## InAlO3 [R32, no. 155], (10-10) in-plane biaxial strain of +1%
DFT (PBEsol) results
atomic volume: 11 Å³ per atom

## Fe6CoNi [Amm2, no. 38]
PET-OMat-S (machine-learned potential) results
atomic volume: 12 Å³ per atom

## PbSnO3 [P4mm, no. 99]
DFT (PBE) results
atomic volume: 15 Å³ per atom
experiment: PbSnO3 (Fd-3m): volume 15.39 Å³/atom (diffraction)

## SbGa3P3As [Cm]
DFT (PBE) results
atomic volume: 23 Å³ per atom

## PtNiGe [I-4m2, no. 119], (001) in-plane biaxial strain of -2.25%
DFT (PBE) results
atomic volume: 15 Å³ per atom

## HfGeSi4N8 [I-4]
PET-OMat-S (machine-learned potential) results
atomic volume: 11 Å³ per atom

## V7FeO12F4 [Amm2, no. 38]
PBE+U results
atomic volume: 11 Å³ per atom

## CaGa2Al2 [C2/m]
DFT (PBEsol) results
atomic volume: 20 Å³ per atom
experiment: CaGa2Al2 (I4/mmm): volume 20.16 Å³/atom (diffraction)

## Ta5WN6 [Pmm2, no. 25]
rev-vdW-DF2 results
atomic volume: 11 Å³ per atom

## t-PtBi2
DFT-LDA results
atomic volume: 25 Å³ per atom
experiment: PtBi2 (Pa-3): volume 25.09 Å³/atom (diffraction)

## NaKNb2O6 [R3]
DFT (PBEsol) results
atomic volume: 13 Å³ per atom

## ordered Cd0.75Zn0.25S [Pm, no. 6], (001) in-plane biaxial strain of +0.5%
Stillinger-Weber (force field) results
atomic volume: 24 Å³ per atom

## ordered Al1.5In0.5NAs [P3m1, no. 156], P3m1 chemical order, 6% hetero-pairs
DFT (PBE) results
atomic volume: 18 Å³ per atom

## InP [P6_3/mmc, no. 194]
DFT (PBEsol) results
atomic volume: 21 Å³ per atom
experiment: InP (F-43m): volume 25.41 Å³/atom (diffraction)

## BiSbSTe2 [R3m, no. 160]
DFT-LDA results
atomic volume: 29 Å³ per atom

## Ta2W2CN [P2/m, no. 10], uniaxially strained by -1.5% along [100]
r2SCAN meta-GGA results
atomic volume: 13 Å³ per atom

## ordered Sc0.6In0.4N [I4/mmm, no. 139]
DFT (PBE) results
atomic volume: 12 Å³ per atom

## MgSnO2 [Imma, no. 74]
DFT (PBE) results
atomic volume: 18 Å³ per atom

## Th2Zn [I4/mcm, no. 140]
r2SCAN meta-GGA results
atomic volume: 27 Å³ per atom
experiment: volume 27.33 Å³/atom (diffraction)

## In3Sb2As [P3m1, no. 156]
DFT (PBE) results
atomic volume: 34 Å³ per atom

## ordered W0.5Mo0.5Co3 [P-6m2, no. 187], at 20 GPa
r2SCAN meta-GGA results
remark: doubtful
atomic volume: 11 Å³ per atom

## cubic Ba2BiTaO6 [Fm-3m, no. 225]
PET-OMat-S (machine-learned potential) results
atomic volume: 16 Å³ per atom

## Y3TiO6 [P-62m, no. 189], (0001) in-plane biaxial strain of -1%
MACE-MPA-0 (machine-learned potential) results
atomic volume: 17 Å³ per atom

## Ga2Al2N3P [Pm, no. 6]
DFT (PBEsol) results
atomic volume: 13 Å³ per atom

## PbMgS2 [I4/mcm, no. 140]
r2SCAN meta-GGA results
atomic volume: 22 Å³ per atom

## TaRu3 [Pm-3m]
DFT (PBE) results
atomic volume: 15 Å³ per atom

## AlTaS4 [I4_1md, no. 109]
r2SCAN meta-GGA results
atomic volume: 20 Å³ per atom

## InScPI [P4mm, no. 99], at 3 GPa
rev-vdW-DF2 results
atomic volume: 24 Å³ per atom

## Na6CS [P-6m2, no. 187]
DFT (PBE) results
atomic volume: 22 Å³ per atom

## Fe2CoNi [P2/m, no. 10]
MACE-MPA-0 (machine-learned potential) results
atomic volume: 11 Å³ per atom

## MnCoPt2 [Pmmm, no. 47], uniaxially strained by -3.6% along [100]
DFT (PBEsol) results
atomic volume: 13 Å³ per atom

## 3C-Ag
r2SCAN meta-GGA results
atomic volume: 17 Å³ per atom
experiment: volume 16.87 Å³/atom (diffraction)